Ta₂Si (ditantalum silicide) (I4/mcm, No. 140) was studied in PBEsol, where its bulk modulus equals 228 GPa.
Within r2SCAN+rVV10, Ag₂Te (disilver telluride) (P2₁2₁2₁, No. 19) is found to have a bulk modulus of 62 GPa. Measurements on Ag2Te (monoclinic beta-Ag2Te, P21/c) find a bulk modulus of 66.48 GPa (powder, 300 K, high-pressure XRD).
AlSiTe3 (P-31m) was studied in r2SCAN+D4, where its bulk modulus equals 28 GPa.
ordered Ge₀.₇₅Si₁.₂₅B₅ (P1, No. 1) was studied in r²SCAN, where its bulk modulus equals 158 GPa.
ZnBe₄Se₅ (P2₁, No. 4) was studied in r2SCAN+rVV10, where its bulk modulus equals 78 GPa.
Within r²SCAN, Li7AlNb2O10 (P-1) is found to have a bulk modulus of 116 GPa.
Within r²SCAN, Rh₃Cu (I4/mmm, No. 139) is found to have a bulk modulus of 249 GPa.
Na₂Li₆Ir₆As₇ (P-6, No. 174) was studied in r2SCAN+rVV10, where its bulk modulus equals 101 GPa.
Gd₂O₃ (gadolinium sesquioxide) (P6₃mc, No. 186) was studied in r²SCAN, where its bulk modulus equals 128 GPa. Experimentally, Gd2O3 (Ia-3) has a bulk modulus of 125 GPa (powder, equation of state).
MoIr2 (Cmcm) was studied in r²SCAN, where its bulk modulus equals 353 GPa.
Within r²SCAN, V₅S₈ (pentavanadium octasulfide) (C2/m, No. 12) is found to have a bulk modulus of 53 GPa.
Within r²SCAN, MgCrO4 (Pnma) is found to have a bulk modulus of 34 GPa.
Within r²SCAN, ferroelectric LiTaO3 (R3c) is found to have a bulk modulus of 134 GPa. Experimentally, LiTaO3 (R3c) has a bulk modulus of 126.36 GPa (trigonal, 298 K, Hill average of measured adiabatic single-crystal elastic constants).
Within r2SCAN+rVV10, ThZrBi (I4/mmm, No. 139) is found to have a bulk modulus of 94 GPa.
Within r2SCAN+rVV10, NdCuTe₂ (P2₁/c, No. 14) is found to have a bulk modulus of 56 GPa.
ε-tungsten hemicarbide was studied in r²SCAN, where its bulk modulus equals 354 GPa.